crystal; symmetry; system; method; remark; volume [Å3/atom]; experiment
FeNiB2; Pmn21; -; SevenNet-0 (machine-learned potential); doubtful: it relaxed to a cell whose proportions differ from the given one's by over 8%; 8.0; -
ordered In1.5Al0.5PN; Cm; -; PET-MAD-S 1.6 (machine-learned potential); -; 18.9; -
ordered Hf0.5Ti0.5Ge; Amm2; -; PBEsol; -; 16.9; -
VBiZn2O6; P-1; -; PBE+U; -; 13.7; -
NbCrO4; Cmmm; ferromagnetic; PBE; -; 11.0; -
CaF2; Fm-3m; +1.2% equibiaxial strain in (001); PBEsol; -; 13.5; unstrained CaF2 (Fm-3m): volume 13.58 Å³/atom (diffraction)
KMn2Nb3O10; P4/mmm; -; PBE+U; -; 14.7; -
Li2PdIn; F-43m; -; PBEsol; -; 15.7; -
ordered GeS0.25Se0.625Te0.125; Pm; -; rev-vdW-DF2; -; 23.6; -
ordered Ga0.125Al0.875P; Pm; -2% [010] uniaxial strain; GFN1-xTB (tight binding); -; 21.3; -
ordered GaAs0.75Sb0.25; R3m; -; PET-OMAD-S (machine-learned potential); -; 24.1; -
ordered AlP0.5As0.5; R3m; -1.5% [0001] uniaxial strain; r²SCAN; -; 21.5; -
ordered Mg0.75Cd0.25Te; P-43m; -; PET-OMat-S (machine-learned potential); -; 35.0; -
AlGa2N3; P3m1; -; vdW-DF-cx; -; 11.3; -
CdI2-type SnSe2; -; +1.2% equibiaxial strain in (0001); PET-OMAD-S+D3(BJ) (machine-learned potential); doubtful: it relaxed to a cell whose proportions differ from the given one's by over 8%; 23.4; unstrained SnSe2 (P-3m1): volume 25.74 Å³/atom (diffraction)
monoclinic TiO; -; +1% equibiaxial strain in (001); LDA; -; 10.3; unstrained TiO (C2/m): volume 10.80 Å³/atom (diffraction)
WHfSi4; F222; -; r²SCAN; -; 14.7; -
SnGeSi4; P3m1; -; LAK; -; 23.5; -
PtF2; P42/mnm; -; MACE-MPA-0 (machine-learned potential); doubtful: it relaxed to a cell whose proportions differ from the given one's by over 8%; 14.9; -
GeSi2N4; Pm; -2% equibiaxial strain in (001); GFN1-xTB (tight binding); -; 11.5; -
ordered In0.25Ga0.25Al0.5P; Pm; Pm-ordered, unlike-pair fraction 62%; PBEsol; -; 21.5; -
Li2AuSn; F-43m; -; PBEsol+D3(BJ); -; 15.9; volume 16.68 Å³/atom (diffraction)
Sb2Se2Te; R-3m; +2% equibiaxial strain in (0001); PBE+D4; -; 28.6; unstrained Sb2Se2Te (R3m): volume 28.79 Å³/atom (diffraction)
CaTiO3; Amm2; -; PBE+U; -; 12.0; CaTiO3 (Pnma): volume 11.18 Å³/atom (diffraction)